DFT results

## erbium pentaphosphate (ErP5O14) (Pnma)
DFT (r2SCAN) results
volume: 12 Å³/atom

## CaIrZn (Cmcm)
DFT (r2SCAN) results
volume: 19 Å³/atom

## V6Rh27Cd17Zn12Ge (Fmm2)
DFT (r2SCAN) results
volume: 15 Å³/atom

## kesterite CZTSe (I-4)
DFT (r2SCAN) results
volume: 23 Å³/atom
observed: Cu2ZnSnSe4 (I-42m): volume 22.93 Å³/atom (diffraction)

## YMo4Ge2 (Pnnm)
DFT (PBEsol) results
volume: 17 Å³/atom

## NiZnP (P4/nmm)
DFT (r2SCAN) results
volume: 13 Å³/atom

## Ir3Sb3Te8 (Cmcm)
DFT (r2SCAN) results
volume: 31 Å³/atom

## Ti9N10 (R-3m)
DFT (r2SCAN) results
volume: 9 Å³/atom

## Cu2ZnSiTeS3 (Cm)
hybrid DFT (HSE06) results
volume: 20 Å³/atom

## Ba3PtZrSe3S3 (Cc)
DFT (r2SCAN) results
volume: 28 Å³/atom

## Nb31VGe15B (Cm)
DFT (r2SCAN) results
volume: 17 Å³/atom

## Ni9Zn2Ga7 (Cmmm)
DFT (r2SCAN) results
volume: 12 Å³/atom